1. CsKTl₂Pb₂ [P4mm]: SevenNet-0 (machine-learned potential) (remark: without LO-TO splitting) top optical phonon 67 cm-1
2. TiRuFeGe [F-43m], +3% uniaxial strain along [001], other dimensions held: PET-OMat-S (machine-learned potential) (remark: without LO-TO splitting) top optical phonon 253 cm-1
3. CdZnSSe [P3m1]: DFT-HSE06 volume 24.3 Å³/atom
4. AlGaCO [Pmm2]: SevenNet-l3i5 (machine-learned potential) highest zone-centre vibration of the computed cell 734.0 cm⁻¹, energy of mixing from Al2CO and Ga2CO in the P-4m2 structure -10.23 meV/atom
5. HfSi₂S₆ [P3̄1m]: r2SCAN+D3(BJ) hole mass (harmonic mean over directions) 0.764 m_e, highest zone-centre vibration of the computed cell 486.0 cm⁻¹, energy of mixing from SiS2 and HfS2 in the P-3m1 structure 96.02 meV/atom
6. Mg3ZnSTe3 [R3m], on the lattice of Cd3ZnSTe3: DFT-r2SCAN calculated smallest direct gap 1.837 eV
7. B20 PtAl: PET-OMat-S (machine-learned potential) volume 14.8 Å³/atom
8. CdHg₂ZnTe₄ [P4̄m2], +2% (110) biaxial strain: Stillinger-Weber (force field) energy relative to the unstrained cell 4.345 meV/atom, mean in-plane stress, positive in tension 1.071 GPa
9. AsSeCl [P3m1]: HSE03 calculated band gap 1.61 eV
10. Al₅N₂As₃ [Imm2]: PBEsol+D3(BJ) density of states within about 0.2 eV of the Fermi level 0.053 states/eV per atom
11. Sn₂Pb₃Se₂Te₃ [R3m], under uniaxial strain of -0.8% in the [11̄00] direction: DFT-HSE06 calculated band gap 0.46 eV
12. YBiO₂S [P3m1]: DFT-PBEsol (remark: without LO-TO splitting) top optical phonon 439 cm-1
13. Hf₄N₄At₃Br [Fmm2]: optB88-vdW (remark: doubtful: it includes the strain energy of another functional's geometry) energy of mixing from HfNAt and HfNBr in the Pmmn structure -0.404 meV/atom
14. Co₂TaSi₂ [I4/mmm]: DFT-PBEsol lowest optical phonon at the zone centre (negative if imaginary) 128.5 cm⁻¹
15. Zn2SiO4 [Cmmm]: DFT-HSE06 volume 9.7 Å³/atom; vs experiment: Zn2SiO4 (R-3): volume = 12.46 Å³/atom (diffraction)
16. In₆AsPS₄ [C2/m]: SOGGA11 energy of formation -0.36 eV/atom
17. Sn₃Si₂ [R3m]: optPBE-vdW volume 29.9 Å³/atom
18. KNaSnPbBr₆ [R3]: DFT-PBEsol static permittivity 22.8
19. GaAu₂Cu₉ [P3̄m1]: optPBE-vdW volume 13.5 Å³/atom
20. FeCo2Al4 [I4/mmm]: MACE-MPA-0 (machine-learned potential) energy of formation -0.44 eV/atom
21. TiGaSi [Cmcm]: DFT-r2SCAN (remark: without LO-TO splitting) top optical phonon 402 cm-1
22. Cu₂HgSnSe₂Te₂ [Fmm2], under uniaxial strain of -0.5% in the [010] direction: DFT-HSE06 (remark: doubtful) calculated smallest direct gap 0.236 eV
23. H₃SBr [R3m], +3% axial strain along [11̄00] at fixed cross-section: BEEF-vdW (remark: doubtful: it relaxed to a cell whose proportions differ from the given one's by over 8%) energy relative to the unstrained cell 0.757 meV/atom, uniaxial stress, positive in tension 0.609 GPa
24. AgGaGeSe₄ [I4̄]: DFT-PBEsol elastic constant C13 30.94 GPa, elastic constant C33 55.99 GPa, elastic constant C44 28.35 GPa, Poisson's ratio (Hill average) 0.268, longitudinal speed of sound in a polycrystal 3.371 km/s, transverse speed of sound in a polycrystal 1.898 km/s
25. BiSbSe3 [Pmn21]: optB88-vdW volume 28.7 Å³/atom
26. Ca₄Pt [P2/m]: DFT-r2SCAN lowest optical phonon at the zone centre (negative if imaginary) 51.29 cm⁻¹
27. GdTaO4 [P2/c]: DFT-r2SCAN largest spin moment on one atom 6.929 μB
28. Ti2GaN [R-3m], +0.75% shear strain between [1-100] and [0001]: DFT-PBEsol lowest optical phonon at the zone centre (negative if imaginary) 130.8 cm⁻¹
29. MgCrO₄ [P2₁/c]: DFT-PBEsol (remark: doubtful) hole mass (harmonic mean over directions) 3.030 m_e
30. SrMgBr₂ [R3̄m]: DFT-HSE06 (remark: without LO-TO splitting) top optical phonon 162 cm-1
31. MgZn₂O₃ [I4/mmm], +1.6% (001) biaxial strain: DFT-PBEsol energy relative to the unstrained cell 3.546 meV/atom, mean in-plane stress, positive in tension 3.738 GPa
32. Hf₂ZrPb₃ [Cmmm]: DFT-PBEsol elastic Debye temperature 189.5 K